PBEsol predicts that InRbTe₂ in No. 140 has a volume of 35.3 Å3/atom.

PET-MAD-S 1.6 (machine-learned potential) predicts that NaBi in P4/mmm has a volume of 28.3 Å3/atom.

PBEsol gives Bi₃SbSe₃Te₃ in No. 8 (under biaxial strain of +3% in the (001) plane) a volume of 31.3 Å3/atom.

PET-MAD-S 1.6 (machine-learned potential) gives beta-AlNi (at 12 gigapascals) a volume of 10.9 Å3/atom. Experiment gives AlNi (Pm-3m) at ambient pressure a volume of 11.96 Å³/atom (diffraction).